DFT results

With r2SCAN, we obtain for Mg2Ga2O5 (space group R3m) a ΔE_f of -2.4 eV/atom.
With r2SCAN, we obtain for the (111) surface of Ba16YAg8Sc7O32 (space group I4/mmm) (remark: perhaps lowered by a distortion) a surface energy per unit area of 0.9 J m-2.
With r2SCAN, we obtain for rhombohedral Ba₂CuSi (space group R3m) a theoretical density of 4.08 g/cc, an energy relative to competing phases of 18 meV per atom, a crystal binding energy relative to isolated atoms of 3.48 eV/atom and a N(E_F) of 0.63 per eV per atom.
With r2SCAN+rVV10, we obtain for orthorhombic C (space group Immm) a V/N of 10 Å³/atom. In experiments on it, the volume is 10.30 Å³/atom (diffraction).
Calculations on Ti2SiC (space group P63/mmc) with r2SCAN yield a shear elastic modulus of 129 GPa and a Young modulus of 311 GPa.
With HSE06, we obtain for orthorhombic HfGeTe₄ (space group Cmc2₁) a calculated direct gap E_g^dir of 0.76 eV.
With HSE06, we obtain for triclinic BiTaO₄ (space group P-1) a calculated band gap of 4.2 eV. Experiment gives it a band gap of 3.06 eV (powder, UV-vis diffuse reflectance).
Calculations on Cu(BF4)F (space group C2/c) with r2SCAN yield a V/N of 12 Å³/atom.
With BEEF-vdW, on RPBE's structures, we obtain for the (0 0 1) facet of tetragonal Fe₅Ni₂ (space group I4/mmm) an O adsorption energy (BEEF-vdW) of 0.21 eV.
Calculations on the (101) surface of Sc3InO2 (space group Pmmn) with r2SCAN+rVV10 yield a WF of 3.6 eV.
Calculations on the (10-12) facet of hexagonal SrAgP (space group P6₃/mmc) with r2SCAN yield a surface energy per unit area of 0.8 J m-2.
Calculations on LaCu2In (space group Fm-3m) with r2SCAN yield a magnetization M of 0.0 Bohr magnetons per atom.
Calculations on cubic Ca₂Sb₂O₇ (space group Fd-3m) with r2SCAN yield a theoretical density of 5.23 g/cc, an energy relative to competing phases of 27 meV per atom and a crystal binding energy relative to isolated atoms of 4.98 eV/atom.
Calculations on the (0 1 0) facet of orthorhombic Ba₃ZnO₄ (space group Pnma) with r2SCAN yield a surface energy per unit area of 0.5 J m-2.
With r2SCAN, we obtain for ThNi5Si3 (space group Pnma) a magnetization M of 0.0 Bohr magnetons per atom.
With r2SCAN+rVV10, we obtain for ZrTi2Ga5 (space group P4/mbm) a calculated band gap of 0.0 eV.
With r2SCAN+rVV10, we obtain for the (0 0 1) facet of triclinic SbPS₄ (space group P-1) (terminated at a different atomic plane) a surface energy per unit area of 0.1 J m-2.
With r2SCAN, we obtain for cubic Ba₂ScIrO₆ (space group Fm-3m) a magnetization M of 0.2 Bohr magnetons per atom.
With r2SCAN+rVV10, we obtain for a neutral sulfur vacancy defect in rhombohedral ordered Hg₀.₂Cd₀.₈S (space group R3m) (S-rich) a formation energy E_f of 1.6 eV.
With r2SCAN, we obtain for hexagonal CaLaAuSi₃ (space group P6/mmm) a magnetization M of 0.0 Bohr magnetons per atom.
With HSE06, we obtain for ZnAl2Se4 (space group I-4) a calculated direct gap E_g^dir of 3.36 eV. Experimentally, it has a band gap of 3.5 eV (single crystal, 298 K).
With r2SCAN+rVV10, we obtain for monoclinic C₆O₂N₄F₆ (space group P2₁/c) a ΔE_f of -0.7 eV/atom.
With r2SCAN+rVV10, we obtain for monoclinic Sc₄GaTe₃ (space group P2/c) a bulk modulus of 67 GPa.
With DD-RSH-CAM with spin-orbit coupling, we obtain for pyroxene-type BiGaO₃ a calculated E_g^dir − E_g (DD-RSH-CAM) of 0.02 eV.